Simulation summary

At the PET-MAD-S 1.6 (machine-learned potential) level, Lu2SbAs (R-3m) shows a volume per atom of 24.9 A^3/atom.

At the HSEsol level, Pt2Si4TiZr (#38) (1/1 superlattice) shows a volume per atom of 15.5 A^3/atom.

According to PET-OMat-S (machine-learned potential), In2SbAs (Cm) has a volume per atom of 33.1 A^3/atom.

According to PET-OMat-S (machine-learned potential), MgPtGa (P63/mmc) has a volume per atom of 16.6 A^3/atom.

According to DFT (PBEsol), AuCuHf2Sc4 (#47) (1/1 superlattice) has a volume per atom of 19.9 A^3/atom.

At the r2SCAN+D3(BJ) level, CaNa2Sb2Sr (#115) (1/1 superlattice) shows a volume per atom of 34.5 A^3/atom.

In the lab, CsSbS2 (P21/c) shows a volume of 32.64 Å³/atom (diffraction). According to PET-OMAD-S (machine-learned potential), CsSbS2 (R3m) has a volume per atom of 28.2 A^3/atom.

At the HSE06 hybrid DFT level, Ga2NiRuSc2 (#51) (2/2 superlattice) shows a volume per atom of 15.8 A^3/atom.